crystal; space group; case; functional; remark; volume [Å³ per atom]; expt.
Pt2CuAl; P4/mmm; +1.5% uniaxial strain along [110]; DFT-LDA; -; 13.3; -
rhombohedral Ru4GeSi3; R3; uniaxial strain ∥ [0001]: +3%; MACE-MPA-0 (machine-learned potential); -; 13.8; -
NiGaBO4; Pnma; -; PBE+U; -; 9.3; -
tetragonal ZnMg; P4/mmm; -; PET-OMAD-S (machine-learned potential); doubtful; 17.2; -
HfMoSe4; P-3m1; -; PBE+D3(BJ); -; 21.9; -
LiCaAlP2; Pmmm; -0.75% biaxial strain in the (001) plane; DFT (PBE); -; 24.1; -
monoclinic Au2CuSn3; Cm; under biaxial strain of -3% in the (010) plane; DFT (PBEsol); -; 20.6; -
alpha-NaFeO2-type LiInSe2; -; -; PBE+rVV10L; -; 21.7; -
tetragonal Pb3Au2O5F2; I4/mmm; -; SevenNet-l3i5 (machine-learned potential); doubtful: it relaxed to a cell whose proportions differ from the given one's by over 8%; 16.3; -
β-SnS; -; uniaxial strain ∥ [001]: -0.8%; rev-vdW-DF2; -; 24.0; unstrained SnS (Pnma): volume 24.19 Å³/atom (diffraction)
rhombohedral NaVO2; R-3m; -; DFT (PBEsol); not the ground state; 10.2; -
rhombohedral InPO3; R3m; -; rev-vdW-DF2; -; 11.9; -
rhombohedral InAlO3; R3c; under biaxial strain of +2% in the (0001) plane; DFT-LDA; -; 10.2; -
Al; -; -; r2SCAN meta-GGA; -; 15.8; volume 16.41 Å³/atom (diffraction)
trigonal EuCd2As2; P-3m1; -; MACE-MPA-0 (machine-learned potential); -; 25.5; -
cubic TaRu3; Pm-3m; -; DFT-LDA; -; 14.0; -
rhombohedral ZrRuN2; R-3m; under biaxial strain of -1% in the (0001) plane; DFT (PBE); -; 10.6; -
zinc-blende GaP; F-43m; -; DFT (PBE); -; 20.9; volume 20.24 Å³/atom (diffraction)
tetragonal MnIrAl2; P4/mmm; -; DFT (PBEsol); -; 12.9; -
cubic Fe4N; Pm-3m; -; rSCAN; doubtful; 10.9; Fe4N (P-43m): volume 10.89 Å³/atom (diffraction)
orthorhombic RbLaZr2O6; Amm2; -; PET-MAD-S 1.6 (machine-learned potential); -; 14.4; -
tetragonal TaNbCN; P4/mmm; under biaxial strain of +1.2% in the (100) plane; r2SCAN meta-GGA; -; 11.1; -
orthorhombic Pb3Si5; Pmm2; under biaxial strain of -1% in the (001) plane; DFT (PBE); -; 27.3; -
rhombohedral Zr2V3N5; R-3m; -; PET-OMat-S (machine-learned potential); -; 10.1; -
MnCo2Ni; Pmm2; -; PET-OMat-S (machine-learned potential); -; 11.0; -
tetragonal HfNbZrTiO8; I-4; under biaxial strain of +3.6% in the (001) plane; SevenNet-l3i5 (machine-learned potential); -; 11.8; -
orthorhombic Zr3HfO8; Amm2; under biaxial strain of -0.75% in the (001) plane; DFT (PBEsol); -; 10.9; -
monoclinic TiSe2O6; P21/c; -; MACE-MPA-0 (machine-learned potential); -; 15.2; volume 13.75 Å³/atom (diffraction)
monoclinic HfSnS4; P2/m; -; PBE+D3(BJ); -; 22.2; -
tetragonal ZnSc2SiO6; I4/m; at 8 GPa; PET-MAD-S 1.6 (machine-learned potential); -; 9.3; -
monoclinic Si5GeN8; Pm; -; PET-OMat-S (machine-learned potential); -; 10.9; -
rhombohedral BaFe2TiO6; R3; -; rigid-ion Morse (force field); -; 11.9; -